| compound | symmetry | system | functional | remark | result | measured |
|---|---|---|---|---|---|---|
| AlYZn | Imm2 | keeping the YZnGa lattice | r2SCAN | - | density of states within about 0.2 eV of the Fermi level 0.571 states/eV per atom | - |
| brookite O2Ti | Pbca | +1.5% axial strain in the [100] direction | r2SCAN | - | electron effective mass 1.28 electron masses | unstrained O2Ti (anatase, I41/amd): electron mass = 1 m_e (smallest effective mass, slightly oxygen-deficient) |
| zinc-blende SeZn | - | - | LDA | - | calculated smallest direct gap 1.214 eV | band gap = 2.7 eV (p-type) |
| Cr2Nb5 | R-3m | - | PET-OMat-S (machine-learned potential) | - | shear modulus (Hill average) 25.15 GPa; Young's modulus (Hill average) 72.13 GPa; elastic constant C11 214.1 GPa; elastic constant C12 161.7 GPa; elastic constant C13 167.4 GPa; elastic constant C33 214.6 GPa | - |
| Ag2As2Ba | I4/mmm | under 2 GPa pressure | r2SCAN | - | lattice constant a 4.525 Å; lattice constant c 11.16 Å; density 7.312 g/cm³; mean distance to the nearest neighbour 2.807 Å; shortest distance from Ag to its first shell of neighbours 2.714 Å; longest distance from Ag to its first shell of neighbours 2.714 Å | Ag2As2Ba (I4/mmm) at ambient pressure: a = 4.603, c = 10.867 Å (295 K, diffraction) |
| BrHSTi | R3m | keeping the TiSHCl lattice | r2SCAN+D3(BJ) | - | onset of strong absorption (10 per μm) 1.705 eV; reflectance at 589 nm 29.98 %; refractive index at 589 nm 3.297; extinction coefficient at 589 nm 0.607; refractive index at 193 nm 1.288; extinction coefficient at 193 nm 1.683 | - |
| Pd3Sn | Fm-3m | - | PBEsol | - | volume 15.8 Å³ per atom | Pd3Sn (Pm-3m): volume = 15.71 Å³/atom (diffraction) |
| Ag2AlH5 | P4/mmm | keeping the Na2AlH5 lattice | r2SCAN | - | calculated smallest direct gap 0.292 eV | - |
| Ba4PTe2Br | I4/mmm | - | r2SCAN | - | hole mass (harmonic mean over directions) 0.631 m_e; shear modulus (Hill average) 16.92 GPa; Young's modulus (Hill average) 42.64 GPa; elastic constant C11 72.95 GPa; elastic constant C12 10.54 GPa | - |
| Sn2Ge3SSe4 | R3m | +2.4% biaxial strain in the (10-10) plane, other dimensions held | HSE06 | - | calculated band gap 0.57 eV | - |
| AlCu3Pt | Imm2 | - | SevenNet-l3i5 (machine-learned potential) | - | bulk modulus 154 GPa | - |
| eta-AuSn4 | Ccce | +2.4% axial strain in the [100] direction | r2SCAN | - | calculated band gap 0.00 eV | - |
| Cr2ZrTi2CO4 | Imm2 | - | PBEsol | doubtful | formation energy -1.75 eV per atom | - |
| Ru4V5W | P4/mmm | - | r2SCAN | - | density 10.33 g/cm³; mean distance to the nearest neighbour 2.590 Å; lattice constant a 3.004 Å; lattice constant c 15.02 Å; mean distance from the W site to its 8 nearest neighbours 2.608 Å | - |
| C6Nb3Si2W | P3m1 | sheared by +3% between the [11-20] and [0001] axes | r2SCAN | - | energy relative to the unstrained cell 1.717 meV/atom; shear stress 1.470 GPa | - |
| Ba2O6SnTi | P4/mmm | keeping the Ba2ZrSnO6 lattice | PET-MAD-S 1.6+D3(BJ) (machine-learned potential) | - | shear modulus (Hill average) 89.95 GPa; Young's modulus (Hill average) 215.2 GPa; elastic constant C11 220.9 GPa; elastic constant C12 63.09 GPa; elastic constant C13 69.01 GPa; elastic constant C33 218.4 GPa | - |
| Y2Pt3PdGa2 | P3m1 | - | HSE06 | - | bulk modulus 130 GPa | - |
| Cr6Ni3Pt | Amm2 | under 8 GPa pressure | r2SCAN | - | density of states within about 0.2 eV of the Fermi level 1.059 states/eV per atom | - |
| Cu3Li | Pm-3m | - | PBEsol | - | bulk modulus 112 GPa | - |
| Pb8S5SeTe2 | P2/m | +4.5% uniaxial strain along [001], other dimensions held | HSE06 | - | calculated smallest direct gap 0.754 eV; energy relative to the unstrained cell 13.61 meV/atom; uniaxial stress, positive in tension 3.326 GPa | - |
| hexagonal-diamond Ge | - | biaxially strained by +4.5% in the (11-20) plane | rSCAN | - | energy relative to the unstrained cell 45.56 meV/atom; mean in-plane stress, positive in tension 6.513 GPa | - |
| U2CoPtGe | Pmc21 | - | r2SCAN | - | density of states within about 0.2 eV of the Fermi level 0.978 states/eV per atom; spin polarisation near the Fermi level 26.33 %; largest spin moment on one atom 1.799 μB | - |
| CrO2Sr | P4/mmm | - | HSE06 | - | magnetic moment 0.00 μB per atom | - |
| Fe5Ni2Rh | I4/mmm | - | MACE-MPA-0 (machine-learned potential) | - | elastic constant C44 97.18 GPa; Poisson's ratio (Hill average) 0.339; longitudinal speed of sound in a polycrystal 5.218 km/s; transverse speed of sound in a polycrystal 2.576 km/s; elastic Debye temperature 375.1 K | - |
| Hf2Pt2S10V | P-3m1 | - | rev-vdW-DF2 | - | calculated band gap 0.00 eV | - |
| Sb2Sn2Sr | R-3m | - | PBEsol | - | volume 31.3 Å³ per atom | - |
| Al3N4Y | R3m | - | PET-OMat-S (machine-learned potential) | - | volume 12.4 Å³ per atom | - |
| InAlPAs | P3m1 | - | AM05 | - | calculated smallest direct gap 0.818 eV | - |
| AgCuIn2Se4 | I-42m | - | MACE-MPA-0 (machine-learned potential) | - | elastic constant C44 20.96 GPa; Poisson's ratio (Hill average) 0.361; longitudinal speed of sound in a polycrystal 3.453 km/s; transverse speed of sound in a polycrystal 1.610 km/s; elastic Debye temperature 179.5 K | - |
| Pt7Rh2 | Fmmm | - | r2SCAN | - | formation energy -0.01 eV per atom | - |
| SrCa3Pt2Pd | R-3m | R-3m order with 50% unlike pairs | HSE06 | - | calculated band gap 0.00 eV | - |
| Al2Ga3In2N7 | R3m | - | PET-OMat-S (machine-learned potential) | - | elastic constant C44 74.63 GPa; Poisson's ratio (Hill average) 0.259; Vickers hardness (empirical estimate) 13.30 GPa; longitudinal speed of sound in a polycrystal 6.982 km/s; transverse speed of sound in a polycrystal 3.982 km/s; elastic Debye temperature 566.0 K | - |